According to PBE+D3(BJ), rhombohedral MgZn$_{5}$O$_{6}$ [R3, rhombohedral] has a calculated maximum gap around the Fermi energy of 1.130 eV and a calculated gap between the highest occupied and lowest unoccupied levels of 1.130 eV.
According to DFT-r2SCAN, a neutral nitrogen monovacancy (VN) (site 9 of 16) in triclinic Si$_{2}$GeN$_{4}$ [P1, triclinic] (28 atoms per supercell) (remark: doubtful) has a calculated maximum gap around the Fermi energy of 1.013 eV.
According to DFT-PBE, silicon substituting for aluminum (SiAl) (site 2 of 2) in trigonal Al$_{2}$GaP$_{3}$ [P3m1, trigonal] (1-in-8 replacement) (remark: doubtful) has a calculated maximum gap around the Fermi energy of 1.248 eV.
According to DFT-r2SCAN, titanium substituting for indium (TiIn) in trigonal InAl$_{3}$N$_{4}$ [P3m1, trigonal] (1-in-4 replacement) has a calculated maximum gap around the Fermi energy of 2.396 eV and a calculated gap between the highest occupied and lowest unoccupied levels of 0.000 eV.
According to DFT-PBE, monoclinic Ge$_{4}$STe$_{3}$ [Pm, monoclinic] has a calculated maximum gap around the Fermi energy of 0.289 eV and a calculated gap between the highest occupied and lowest unoccupied levels of 0.289 eV.
According to DFT-r2SCAN, a neutral zinc monovacancy (VZn) in trigonal CdZnS$_{2}$ [P3m1, trigonal] (36 atoms per supercell) (remark: doubtful: the moment doesn't fit the electron count, so bands are partly filled on this k-mesh) has a calculated maximum gap around the Fermi energy of 1.844 eV and a calculated gap between the highest occupied and lowest unoccupied levels of 0.000 eV.
According to DFT-PBE, tetragonal W$_{3}$MoO$_{12}$ [P4, tetragonal] has a calculated maximum gap around the Fermi energy of 0.458 eV and a calculated gap between the highest occupied and lowest unoccupied levels of 0.458 eV.
At the DFT-r2SCAN level, N substituting for O (3-fold site) in ZnWO4 [P2/c] (12.5% N) shows a calculated maximum gap around the Fermi energy of 1.213 eV and a calculated gap between the highest occupied and lowest unoccupied levels of 1.013 eV.
According to DFT (LDA), trigonal ZrSSe [P3m1, trigonal] has a calculated maximum gap around the Fermi energy of 0.243 eV and a calculated gap between the highest occupied and lowest unoccupied levels of 0.243 eV. In experiments on ZrSSe (alloy, P-3m1), the band gap is 1.32 eV (optical absorption).
According to PW91, N substituting for O in OICl [R-3] (1 in 12) has a calculated maximum gap around the Fermi energy of 0.925 eV and a calculated gap between the highest occupied and lowest unoccupied levels of 0.000 eV.
According to DFT (LDA), chlorine substituting for sulfur (ClS) in sulvanite Cu$_{3}$NbS$_{4}$ (Cl doping level: 25%) has a calculated maximum gap around the Fermi energy of 0.724 eV and a calculated gap between the highest occupied and lowest unoccupied levels of 0.000 eV.
According to DFT-HSE06, tetragonal K$_{2}$TaSbO$_{6}$ [P4/mmm, tetragonal] has a calculated maximum gap around the Fermi energy of 2.234 eV and a calculated gap between the highest occupied and lowest unoccupied levels of 2.234 eV.
At the mBJ level, trigonal Mg$_{3}$Zn$_{5}$O$_{8}$ [P3m1, trigonal] shows a calculated maximum gap around the Fermi energy of 3.092 eV and a calculated gap between the highest occupied and lowest unoccupied levels of 3.092 eV.
According to PBE0, nitrogen substituting for oxygen (NO) (next to 1 W) in tetragonal WMoO$_{6}$ [P4cc, tetragonal] (1-in-24 replacement) has a calculated maximum gap around the Fermi energy of 1.220 eV, a calculated gap between the highest occupied and lowest unoccupied levels of 0.000 eV, a total magnetization of the cell of 1 μ_B and a maximum spin magnetic moment on a single atom of 0.644 μ_B.
According to DFT-PBE, tetragonal GeSi$_{5}$N$_{8}$ [I$\bar{4}$, tetragonal] has a calculated maximum gap around the Fermi energy of 3.680 eV and a calculated gap between the highest occupied and lowest unoccupied levels of 3.680 eV.
At the rev-vdW-DF2 level, rhombohedral ScNbCo$_{2}$Sb$_{2}$ [R3m, rhombohedral] shows a calculated maximum gap around the Fermi energy of 0.965 eV and a calculated gap between the highest occupied and lowest unoccupied levels of 0.965 eV.
At the LAK level, tetragonal Cd$_{2}$STe [P$\bar{4}$m2, tetragonal] shows a calculated maximum gap around the Fermi energy of 1.108 eV and a calculated gap between the highest occupied and lowest unoccupied levels of 1.108 eV.
At the mBJ level, a neutral magnesium monovacancy (VMg) (site 1 of 3) in monoclinic Mg$_{2}$ZnO$_{3}$ [P2/m, monoclinic] (24 atoms per supercell) shows a calculated maximum gap around the Fermi energy of 4.261 eV and a calculated gap between the highest occupied and lowest unoccupied levels of 0.069 eV.
At the HSEsol level, a neutral iodine monovacancy (VI) in rocksalt NaI (32 atoms per supercell) shows a calculated maximum gap around the Fermi energy of 3.241 eV, a calculated gap between the highest occupied and lowest unoccupied levels of 0.532 eV, a total magnetization of the cell of 1 μ_B and a maximum spin magnetic moment on a single atom of 0.022 μ_B. In the lab, undoped NaI (Fm-3m) shows a band gap of 5.8 eV.
At the DFT-HSE06 level, CaZnO2 [P3m1] shows a calculated maximum gap around the Fermi energy of 2.989 eV and a calculated gap between the highest occupied and lowest unoccupied levels of 2.989 eV.
According to DFT-PBE, orthorhombic MnSiO$_{4}$ [Cmmm, orthorhombic] has a calculated maximum gap around the Fermi energy of 0.530 eV and a calculated gap between the highest occupied and lowest unoccupied levels of 0.530 eV.
According to DFT-PBE, a neutral lithium interstitial defect (Li$_{i}$) in monoclinic GeSnO$_{4}$ [P2$_{1}$/c, monoclinic] (36 atoms per supercell) has a calculated maximum gap around the Fermi energy of 0.898 eV and a calculated gap between the highest occupied and lowest unoccupied levels of 0.000 eV.
According to r²SCAN+D3(BJ), neutral selenium on the sulfur site (SeS) (site 4 of 5) in monoclinic WMo$_{3}$S$_{5}$Se$_{3}$ [Cm, monoclinic] (24 atoms per supercell) has a calculated maximum gap around the Fermi energy of 0.821 eV and a calculated gap between the highest occupied and lowest unoccupied levels of 0.821 eV.
At the revPBE+D3(BJ) level, a neutral oxygen monovacancy (VO) (site 5 of 6) in monoclinic Ga$_{3}$AlO$_{6}$ [Cm, monoclinic] (30 atoms per supercell) shows a calculated maximum gap around the Fermi energy of 2.608 eV and a calculated gap between the highest occupied and lowest unoccupied levels of 2.608 eV. As measured, Al0.5Ga1.5O3 (alloy, monoclinic beta, C2/m) has a band gap of 5.15 eV (film, XPS energy loss onset).
According to HSE06@PBE, Sb4S3Se3 [Pm] has a calculated maximum gap around the Fermi energy of 1.419 eV and a calculated gap between the highest occupied and lowest unoccupied levels of 1.419 eV. When Sb4S3Se3 (alloy, Pnma) is measured, the band gap is 1.33 eV (nanostructure, optical absorption).
At the GFN1-xTB (tight binding) level, nitrogen substituting for carbon (NC) (site 7 of 7) in 21R-SiC [R3m, rhombohedral] (N doping level: 14.3%) shows a calculated maximum gap around the Fermi energy of 1.415 eV and a calculated gap between the highest occupied and lowest unoccupied levels of 0.000 eV. When undoped SiC (21R, R3m) is measured, the band gap is 2.86 eV (exciton energy gap, at 4.2 or 6 K).
According to PBE0, trigonal SrCeO$_{3}$ [P3m1, trigonal] ((0001) biaxial strain ε$_{∥}$ = -1.5%, ordered-cell indexing) has a calculated maximum gap around the Fermi energy of 4.347 eV and a calculated gap between the highest occupied and lowest unoccupied levels of 4.347 eV.
At the DFT-PBEsol level, neutral indium on the aluminum site (InAl) in rhombohedral ScIn$_{2}$AlO$_{6}$ [R3, rhombohedral] (40 atoms per supercell) shows a calculated maximum gap around the Fermi energy of 2.564 eV and a calculated gap between the highest occupied and lowest unoccupied levels of 2.564 eV.
According to r²SCAN+D4, InGa3Al2N6 [P-4m2] has a calculated maximum gap around the Fermi energy of 1.915 eV and a calculated gap between the highest occupied and lowest unoccupied levels of 1.915 eV.
At the DFT-PBE level, yttrium substituting for zirconium (YZr) (site 2 of 2) in orthorhombic HfZr$_{3}$O$_{8}$ [Pmm2, orthorhombic] (1-in-6 replacement) (remark: doubtful: the moment doesn't fit the electron count, so bands are partly filled on this k-mesh) shows a calculated maximum gap around the Fermi energy of 4.015 eV and a calculated gap between the highest occupied and lowest unoccupied levels of 0.000 eV.
According to DFT-PBEsol, Bi substituting for Mg in MgO [Fm-3m] (6.25% Bi) (remark: doubtful: the moment doesn't fit the electron count, so bands are partly filled on this k-mesh) has a calculated maximum gap around the Fermi energy of 3.403 eV and a calculated gap between the highest occupied and lowest unoccupied levels of 0.000 eV. As measured, undoped MgO (Fm-3m) has a band gap of 7.8 eV.
According to rSCAN, cubic AlP [Pa$\bar{3}$, cubic] has a calculated maximum gap around the Fermi energy of 1.514 eV and a calculated gap between the highest occupied and lowest unoccupied levels of 1.514 eV. Measurements on AlP (F-43m) find a band gap of 2.45 eV (300 K, indirect).